Calculated properties

Crystal & Space group & Case & observed & Theory & Remark & Result \\
\hline
ilmenite-type LiNbO3 & R-3 & Ba substituting for Nb, 1 in 8 & - & SOGGA & - & net spin moment of the cell 3 μB; largest spin moment on one atom 0.465 μB \\
Hf₂ScSi₂ & P4/mbm, #127 & (100) slab, d_slab = 3.5 Å & - & PBEsol & - & density of states within about 0.2 eV of the Fermi level 1.434 states/eV per atom \\
Ni₃Nb & P6₃/mmc, #194 & - & - & r²SCAN & - & density of states within about 0.2 eV of the Fermi level 0.535 states/eV per atom \\
Au₂TlRbI₄ & I222, #23 & - & - & r²SCAN & - & formation energy -0.78 eV/atom \\
Zr₃Hf₂S₇Se₃ & - & Sn_Hf defect (next to 2 S and 4 Se) in a sheet, 1 in every 4 substituted & - & HSE12s & - & electron affinity 5.44 eV \\
Nb3MoAl2C2 & P3m1 & (11-20) surface, 4.6 Å film & - & HSE06 & - & density of states within about 0.2 eV of the Fermi level 0.284 states/eV per atom \\
ZnAu₄Mg₃ & P4/mmm, #123 & - & - & PET-OMAD-S (machine-learned potential) & - & formation energy -0.51 eV/atom \\
CaAgAuGeS2Se2 & C2 & - & - & r²SCAN & - & hole mass (harmonic mean over directions) 0.482 m_e \\
TiVO4 & C2221 & (110) surface, 4.6 Å film & - & HSE06 & - & net magnetic moment 0.17 μB/atom \\
AlIn₅As₆ & P1̄, #2 & neutral In_Al defect, supercell size: 48 atoms, reference: pure elements & - & PBEsol & - & formation energy 0.24 eV \\
orthorhombic GeSe & - & O_Se defect, 1 in every 16 substituted & undoped GeSe (Pnma): band gap = 1.2 eV (optical) & mBEEF & - & calculated widest gap near the Fermi level 1.285 eV; calculated gap between filled and empty levels 1.285 eV \\
MgCaP & I4/mmm, #139 & neutral V_Mg defect, supercell size: 30 atoms, reference: pure elements & - & r²SCAN & - & formation energy 0.81 eV \\
La6As3TeSe2 & P-1 & neutral La vacancy (next to 3 As, 1 Se and 2 Te), 36-atom cell, from the pure elements & - & r²SCAN+SOC & doubtful: it includes the strain energy of another functional's geometry & formation energy 3.26 eV \\
Al₃FeLa₃Si₂ & P6̄2m, #189 & - & - & PBEsol+SOC & - & density of states within about 0.2 eV of the Fermi level 0.607 states/eV per atom \\
CuPtNb & P6̄m2, #187 & (112̄0) slab, d_slab = 8.6 Å & - & PBEsol & - & work function 4.80 eV \\
Nb₆Si₅ & C2/c, #15 & Zr_Nb defect (8-fold site), 1 in every 24 substituted & - & r²SCAN & - & density of states within about 0.4 eV of the Fermi level 0.492 states/eV per atom \\